DFT results

## LaIrP (space group I41md)
PET-OMAD-S (machine-learned potential) results
cell volume per atom: 20.2 Å³ per atom

## In5As2Sb3 (space group R3m)
PET-MAD-S 1.6 (machine-learned potential) results
K$_0$: 48 GPa

## TaWS2Se2 (space group P-6m2), Sc substituting for Ta, 1 in 4
optB88-vdW results
substitution energy E$_{sub}$: -0.68 eV

## Mg$_3$ZnO$_4$ (space group Pmm2, No. 25), Li$_{Zn}$ center, +0.75% biaxial strain in the (010) plane ({0001} of the parent hexagonal lattice), 1 in 4 substituted
DFT-PBEsol results
a: 3.518 angstrom
b: 4.169 angstrom
cell length c: 6.070 angstrom
average nearest-neighbor distance at the 5-coordinate dopant site: 2.098 angstrom
relative change in volume per atom: -0.935 %

## HfMoC(11$\bar{2}$0) surface (space group P3m1, No. 156), 4.7 Å slab
DFT-PBE results
average distance from each atom to its closest neighbor: 2.086 angstrom
film thickness (nucleus to nucleus): 3.140 angstrom
minimum distance between any two atoms: 1.996 angstrom

## cubic potassium hexabromoplatinate(IV) (space group Fm$\bar{3}$m, No. 225), (111) face, 18.3 Å slab
SCAN results
theoretical energy band gap: 1.57 eV

## GeSi5N8 (space group Pm), neutral F interstitial, 28-atom cell
DFT-PBE results
largest displacement magnitude among host-lattice atoms: 0.472 angstrom

## Ta$_2$TiC$_3$ (space group I4/mmm, No. 139), Nb$_{Ti}$ center, site fraction 1/5
DFT-r2SCAN results
remark: doubtful: it includes the strain energy of another functional's geometry
substitution energy E$_{sub}$: 1.12 eV

## SrHg (space group Pm-3m), (110) surface, 8.5 Å film
DFT-PBEsol results
remark: doubtful: it includes the strain energy of another functional's geometry
specific surface energy: 0.59 J/m^2

## Ba$_5$Ge$_3$ (space group P4/ncc, No. 130), neutral Ge$_{i}$ center, barium-rich, 32 atoms/cell
DFT-PBEsol results
E$_{form}$: 1.52 eV

## 6H-cadmium iodide (space group P3m1, No. 156), freestanding sheet, 2 monolayers
PBE+D3(BJ) results
E$_{vac}$ − E$_{CBM}$: 3.93 eV

## Mo6IrCu (space group P4/mmm)
PET-OMAD-S (machine-learned potential) results
remark: doubtful: it relaxed to a cell whose proportions differ from the given one's by over 8%
ΔE$_f$: 0.11 eV atom⁻¹

## CdSe, (110) film, about 9 Å thick, with S for the outermost Se
DFT-PBEsol results
average distance from each atom to its closest neighbor: 2.516 angstrom
distance between the outermost atomic planes: 6.522 angstrom
nearest-neighbor distance between a substituted site and the rest of the film: 2.483 angstrom

## K$_2$SBr$_3$I$_3$ (space group R3m, No. 160)
PBE0@PBE results
theoretical energy band gap: 2.10 eV

## LiAg (space group P4/mmm, No. 123)
revPBE results
cell volume per atom: 16.6 Å³ per atom
experimental value: LiAg (Pm-3m): volume = 15.90 Å³/atom (diffraction)

## α-quartz GeO2 (space group P3121), (0001) surface, 9.6 Å film
DFT-PBE results
E$_{vac}$ − E$_{CBM}$: 4.93 eV